Ti3Rh6Sn2Ge [Immm]; r2SCAN; density 9.849 g/cm³; mean distance to the nearest neighbour 2.649 Å; lattice constant a 4.093 Å; lattice constant b 7.172 Å; lattice constant c 12.30 Å; mean distance from Sn to its 12 nearest neighbours 2.819 Å
Pd7InSb2As2 [C2/m], neutral Sb interstitial, 48-atom cell, from the pure elements; PET-MAD-S 1.6 (machine-learned potential); formation energy 0.83 eV
Co4Pd [R-3m], (11-20) surface plane, 6.3 Å thin film; HSEsol; work function 4.50 eV
Pb2Sn2S3Te [Amm2]; r²SCAN+rVV10; mean electron effective mass 0.27 m_e
Ca2TaNb3Ru6 [I4mm]; HSE12s; density of states within about 0.4 eV of the Fermi level 0.388 states/eV per atom; energy of mixing from CaNb2Ru3 and CaTa2Ru3 in the P4/mmm structure 0.583 meV/atom
LaCaAu2Ga2 [C2/m]; SevenNet-0 (machine-learned potential); volume 23.3 Å³/atom
SrCo2Ga2, film with its surfaces parallel to the (100) planes, ca. 10 Å thick, outermost gallium exchanged for cadmium; PBEsol; calculated band gap 0.00 eV
ScHfCuGa [F-43m]; PBEsol; elastic constant C12 99.14 GPa; elastic constant C44 68.47 GPa; largest spin moment on one atom 0.115 μB; Poisson's ratio (Hill average) 0.328; longitudinal speed of sound in a polycrystal 4.499 km/s; transverse speed of sound in a polycrystal 2.276 km/s
NaAg3TiTe4 [P-43m], substitutional manganese on the silver site (Mn_Ag), 1 in every 12 substituted; r2SCAN; calculated widest gap near the Fermi level 0.558 eV; calculated gap between filled and empty levels 0.153 eV
CuZn2Al [I4/mmm]; PET-OMAD-S (machine-learned potential) (remark: without LO-TO splitting); highest zone-center phonon frequency 296 cm-1
Al4N3P [Pm]; SevenNet-l3i5 (machine-learned potential); formation energy -1.02 eV/atom
Zr2Pt4S6AsSe5 [Cm], close pair; GFN1-xTB (tight binding) (remark: doubtful: it includes the strain energy of another functional's geometry); interaction energy of the pair (negative for attraction) 0.355 eV
LiNbO3-type MgTiO3 [R3c]; PBEsol; bulk modulus 171 GPa; vs experiment: MgTiO3 (R-3): bulk modulus = 161 GPa (single crystal, high-pressure single-crystal X-ray diffraction)
ε-indium monoselenide, substitutional chromium on the selenium site (Cr_Se) (site 1 of 2), 1 in every 16 substituted; r²SCAN+rVV10; net spin moment of the cell 4 μB; largest spin moment on one atom 4.088 μB
ThFe2Si2 [I4/mmm], (100) surface plane, 4.0 Å thin film; r2SCAN; net magnetic moment 0.53 μB/atom
anticotunnite magnesium silicide, substitutional lead on the magnesium site (Pb_Mg) (12-fold site), 1 in every 16 substituted; rev-vdW-DF2 (remark: doubtful: it includes the strain energy of another functional's geometry); substitution energy 1.35 eV
Ba4AgAs [P2/m]; PBEsol; density of states within about 0.4 eV of the Fermi level 1.087 states/eV per atom
BaTiO3 [Amm2], Gd substituting for Ti, 1 in 8; HSE06; calculated widest gap near the Fermi level 3.800 eV; calculated gap between filled and empty levels 0.000 eV; net spin moment of the cell 6 μB; largest spin moment on one atom 6.826 μB; vs experiment: undoped BaTiO3 (tetragonal, P4mm): band gap = 3.3 eV
Heusler TaCo2Al, substitutional scandium on the tantalum site (Sc_Ta), 1 in every 8 substituted; MACE-MPA-0 (machine-learned potential); substitution energy -0.82 eV
Pb4Hf3TiO12 [Pm]; HSE06; formation energy -2.52 eV/atom
Ca3PbH2 [Cmcm], (110) surface plane, 13.9 Å thin film; BEEF-vdW; electron affinity 3.08 eV
BaMgAgAl [R3m]; r2SCAN; volume 29.5 Å³/atom
A15 niobium-germanium; OFR2; density of states within about 0.4 eV of the Fermi level 1.103 states/eV per atom
CaCoNiGe2 [I-4m2]; r2SCAN; volume 16.3 Å³/atom
AgBi2O3F [P21/m], (010) surface plane, 8.9 Å thin film; HSEsol+SOC; calculated smallest direct gap 2.918 eV
Ca3NiGa3 [P-1], substitutional sodium on the calcium site (Na_Ca) (next to 6 Ga and 2 Ni), 1 in every 12 substituted; r2SCAN; density of states within about 0.4 eV of the Fermi level 0.600 states/eV per atom
AlIn2N2P [Imm2]; MACE-MPA-0 (machine-learned potential); shear modulus (Hill average) 34.52 GPa; Young's modulus (Hill average) 92.98 GPa; Poisson's ratio (Hill average) 0.347; longitudinal speed of sound in a polycrystal 5.330 km/s; transverse speed of sound in a polycrystal 2.581 km/s; elastic Debye temperature 336.8 K
ordered GeSe0.25S0.75 [Cm]; vdW-DF; calculated band gap 0.60 eV
SrPt2In3 [Cmcm], (110) surface plane, 20.2 Å thin film; PBEsol (remark: doubtful); density of states within about 0.2 eV of the Fermi level 0.394 states/eV per atom
ZrNi5Si [P4/mmm], substitutional iron on the nickel site (Fe_Ni) (12-fold site), 1 in every 20 substituted; HISS; density of states within about 0.4 eV of the Fermi level 0.123 states/eV per atom
HfSe2 [Pca21]; PET-OMAD-S (machine-learned potential); volume 22.1 Å³/atom
TiVRuSn [F-43m]; HSE06; net magnetic moment 0.75 μB/atom